DFT results

With HSE12, we obtain for NiPt3 in Pmmm a calculated VBM–CBM gap of 0.00 eV.
Calculations on a (11-20)-oriented Y3AsS2 surface in P-3m1 (9.8 Å slab) with HSE12 yield a calculated VBM–CBM gap of 0.00 eV.
With HSE06 hybrid DFT, we obtain for a (311) film of IrSn2 (about 8 Å thick, with Pb for the outermost Sn) a calculated VBM–CBM gap of 0.00 eV.
With HSE06 hybrid DFT, we obtain for a (001)-oriented Bi2SO6 surface in C2/c (11.7 Å slab) a calculated VBM–CBM gap of 4.52 eV.
With HSE06 hybrid DFT, we obtain for CrKTe2 in R-3m a calculated VBM–CBM gap of 0.67 eV.
With HSE06 hybrid DFT, we obtain for a (11-20)-oriented AlSrSiH surface in P3m1 (4.2 Å slab) a calculated VBM–CBM gap of 0.99 eV. As measured, bulk AlSrSiH (P3m1) has an optical gap of 0.63 eV (at an unstated temperature, by optical absorption).
Calculations on NiCu3Te3Se in R3m with PBEsol+DMFT yield a calculated VBM–CBM gap of 0.00 eV.
With N12, we obtain for ordered Si0.5Ge0.5SSe in P21 a calculated VBM–CBM gap of 2.19 eV.